First-principles data

compound; space group; system; method; remark; result; expt.
GaAlN2; Cm; (010) surface, 4.8 Å film; HSE06@PBE; -; ionization potential 6.32 eV; -
Ga1 Li2 Rh1; I-4m2, no. 119; neutral lithium vacancy defect (next to 4 Ga, 4 Li and 6 Rh), under -3% of biaxial strain in the (001) plane, 32-atom cell, from the pure elements; SevenNet-0 (machine-learned potential); -; formation energy 0.93 eV; -
AlB2-type HfB2; P6/mmm; Al substituting for B, under +1.6% of biaxial strain in the (0001) plane, 1 in 16; DFT-PBEsol; -; "lattice parameter a 3.176 angstrom; c-axis lattice parameter 3.486 angstrom; average of the 3 shortest interatomic distances from the doping site 1.982 angstrom; volumetric strain based on volume per atom 1.869 %"; -
Al1 N4 Sc3; C2/m, no. 12; (010) face, 7.7 Å film; PET-OMAD-S (machine-learned potential); -; surface energy 2.83 J/m2; -
Al1 In3; Pm-3m, no. 221; -; SevenNet-0 (machine-learned potential); -; heat of formation 0.12 eV atom⁻¹; -
NaYF4 (sodium yttrium fluoride); R-3m, no. 166; (11-20) face, 3.9 Å film; PBE0@PBE; -; calculated E_gap 9.41 eV; -
Hf2ZrSnO8; P1; -; DFT-PBE; -; CBM effective mass 1.44 mₑ; -
diamond (carbon); -; (110) face, 18.9 Å film, hydrogen-capped; PBE+D3; -; ionization potential 2.95 eV; -
In1 N4 Sc2 Y1; I-4m2, no. 119; (100) face, 4.6 Å film; DFT-PBE; -; E_vac − E_CBM 2.22 eV; -
Hf2 S2 Se4 Ta1; Cm, no. 8; 2D form, 1 layer; DFT (LDA); -; work function 5.30 eV; -
BaAlSi; P-6m2; -; optB88-vdW; -; density of electronic states g(E) within roughly 0.4 eV on either side of the Fermi level 0.521 states/eV per atom; -
Ir1 Mn3 N1; R-3m, no. 166; -; SevenNet-l3i5 (machine-learned potential); not the ground state; mean atomic volume 11.9 Å³ per atom; Ir1 Mn3 N1 (Pm-3m): volume 11.98 Å³/atom (diffraction)
α-tungsten disilicide; -; (001) face, 11.8 Å film; DFT-PBEsol; -; work function 4.53 eV; WSi2 (I4/mmm): work function 4.7 eV (300 K)
Na1 Th3; Pm-3m, no. 221; (111) face, 5.7 Å film; DFT-PBEsol; -; density of electronic states g(E) within roughly 0.2 eV on either side of the Fermi level 1.788 states/eV per atom; -
CrN (chromium nitride); P-6m2, no. 187; (11-20) face, 9.4 Å film; r2SCAN+rVV10; -; work function 4.69 eV; -
Cd1 Te2 Zn1; P3m1, no. 156; indium-for-cadmium substitution, 11.1% In; PBEsol+D3(BJ); -; "calculated maximum bandgap in the neighbourhood of the Fermi energy 0.547 eV; calculated occupied-unoccupied gap 0.000 eV"; -
Al1 Rh3; P63/mmc, no. 194; cadmium-for-aluminum substitution, 1 in 6; WC; doubtful: it includes the strain energy of another functional's geometry; ΔE_sub 2.14 eV; -
Cr3 O8 W1; Cmmm, no. 65; neutral lithium at an interstitial site, 24-atom cell, from the pure elements; DFT-PBE; doubtful: it includes the strain energy of another functional's geometry; formation energy -1.38 eV; -
Al1 As2 Ga2 P1; Imm2, no. 44; (010) face, 6.0 Å film; DFT-PBEsol; -; E_vac − E_CBM 4.95 eV; -
C2 Si1 Ti1; R3m, no. 160; neutral silicon on the titanium site, 28-atom cell, from the pure elements; MACE-MPA-0 (machine-learned potential); -; formation energy -0.08 eV; -
Mo1 Si4 W1; -; film, in (010) orientation,, about 8 Å thick ({001} on the underlying tetragonal axes), with Al for the outermost Si; DFT-PBE; doubtful; density of electronic states g(E) within roughly 0.2 eV on either side of the Fermi level 0.781 states/eV per atom; -
IrNiGeSi; Pmc21; -; DFT-PBEsol; -; heat of formation -0.52 eV atom⁻¹; -
PdTa2S2Se4; -; sheet; DFT-PBEsol; -; calculated E_gap 0.00 eV; -
Ge3 Sn1; P-3m1, no. 164; manganese-for-tin substitution, 1 in 8; DFT (LDA); doubtful: the moment doesn't fit the electron count, so bands are partly filled on this k-mesh; "net μ_spin per cell 4.068 μ_B; maximum site-projected spin moment 3.979 μ_B"; -